Computed values

Q: What does MS1 give for CS2 (space group Cmce) (at 0.5 GPa)?
A: The hole effective mass (harmonic mean over directions) is 1.413 m_e.

Q: What does r2SCAN+rVV10 give for fcc argon (under 6 GPa) (remark: doubtful)?
A: The hole effective mass (harmonic mean over directions) is 1.387 m_e.

Q: What does PBEsol give for Ba3SSe2 (space group Immm, orthorhombic) (sheared by +1.5% between the [001] and [100] axes)?
A: The hole effective mass (harmonic mean over directions) is 0.484 m_e, the strain-induced change in total energy is 0.981 meV/atom and the shear component of the stress tensor is 0.616 GPa.

Task: estimate the LDA result for LaTlTe2 (space group R-3m).
Answer: hole effective mass (harmonic mean over directions) 0.233 m_e

Task: estimate the r2SCAN+rVV10 result for aluminum tin antimonide (AlSnSb) (space group P-3m1, trigonal).
Answer: hole effective mass (harmonic mean over directions) 0.102 m_e

Q: What does r2SCAN+SOC give for Pb4CdS2Se3 (space group R-3m)?
A: The hole effective mass (harmonic mean over directions) is 0.136 m_e.

Q: What does PBEsol give for K2NiF4-type dicalcium silicate (space group I4/mmm, tetragonal)?
A: The hole effective mass (harmonic mean over directions) is 1.114 m_e.

Q: What does HSE06 give for K4HClBr2 (space group P2/m) (remark: doubtful)?
A: The hole effective mass (harmonic mean over directions) is 5.062 m_e.

Task: estimate the HSE06+D3(BJ) result for C14H8S2 (space group P21/c) (on the lattice of C14H8Se2) (remark: doubtful).
Answer: hole effective mass (harmonic mean over directions) 2.960 m_e

Task: estimate the GLLB-SC result for cesium rubidium copper antimonide (Cs4RbCuSb2) (space group R-3m, rhombohedral) (+2% axial strain along [1-100] at fixed cross-section) (remark: doubtful).
Answer: hole effective mass (harmonic mean over directions) 1.238 m_e

Q: What does r²SCAN give for actinium cadmium bismuth oxide (AcCd2BiO6) (space group R3, rhombohedral) (under biaxial strain of -1.2% in the (0001) plane) (remark: doubtful)?
A: The hole effective mass (harmonic mean over directions) is 2.744 m_e.

Task: estimate the PBEsol+D3(BJ) result for silver aluminate (AgAlO2) (space group P6_3/mmc, hexagonal) (sheared by +6.75% between the [0001] and [11-20] axes) (remark: doubtful).
Answer: hole effective mass (harmonic mean over directions) 3.722 m_e

Task: estimate the r²SCAN result for hafnium titanium oxide (Hf3TiO8) (space group R-3m, rhombohedral) (under 4 GPa).
Answer: hole effective mass (harmonic mean over directions) 0.736 m_e

Q: What does r²SCAN give for MgCdZn2O4 (space group R3m)?
A: The hole effective mass (harmonic mean over directions) is 0.711 m_e.

Task: estimate the LDA result for C16H20Te2 (space group P-1).
Answer: hole effective mass (harmonic mean over directions) 3.217 m_e

Task: estimate the rev-vdW-DF2 result for 3R-tungsten disulfide (space group R3m, rhombohedral).
Answer: hole effective mass (harmonic mean over directions) 0.679 m_e
Experimentally, WS2 (single layer, P63/mmc) has a hole mass of 0.4 m_e (monolayer, film, 110 K, ARPES).

Q: What does r²SCAN give for bismuth gallium oxide (BiGaO3) (space group R-3c, rhombohedral)?
A: The hole effective mass (harmonic mean over directions) is 0.981 m_e.

Q: What does mBJ give for carbon ditelluride (CTe2) (space group P4_2/mnm, tetragonal) (under 2 GPa) (remark: doubtful)?
A: The hole effective mass (harmonic mean over directions) is 0.377 m_e.

Task: estimate the PBEsol result for α-tellurium dioxide (space group P4_12_12, tetragonal) (remark: doubtful: two programs disagree under PBEsol).
Answer: hole effective mass (harmonic mean over directions) 1.833 m_e

Q: What does PBEsol give for calcium zinc sulfide (Ca2ZnS3) (space group P-3m1, trigonal)?
A: The hole effective mass (harmonic mean over directions) is 0.525 m_e, the VRH shear modulus G is 25.54 GPa, the VRH Young's modulus is 68.45 GPa, the C11 is 105.4 GPa and the C12 is 62.79 GPa.

Q: What does r²SCAN give for barium copper cadmium telluride (Ba2Cu2Cd2Te5) (space group C2/m, monoclinic)?
A: The hole effective mass (harmonic mean over directions) is 0.321 m_e, the VRH shear modulus G is 16.17 GPa, the VRH Young's modulus is 41.72 GPa, the ν (Hill average) is 0.290 and the polycrystalline longitudinal elastic wave velocity v_l is 3.017 km s⁻¹.

Q: What does r²SCAN give for CaPbC2O6 (space group R-3) (remark: doubtful)?
A: The hole effective mass (harmonic mean over directions) is 3.025 m_e.

Q: What does r²SCAN give for Cu4Cd2SiGeS8 (space group Amm2, orthorhombic) (in the unit cell of Cu4Zn2SiGeS8)?
A: The hole effective mass (harmonic mean over directions) is 0.511 m_e.

Task: estimate the r2SCAN+D4 result for As4Te3S3 (space group Cm, monoclinic) (under biaxial strain of +2.4% in the (001) plane).
Answer: hole effective mass (harmonic mean over directions) 0.805 m_e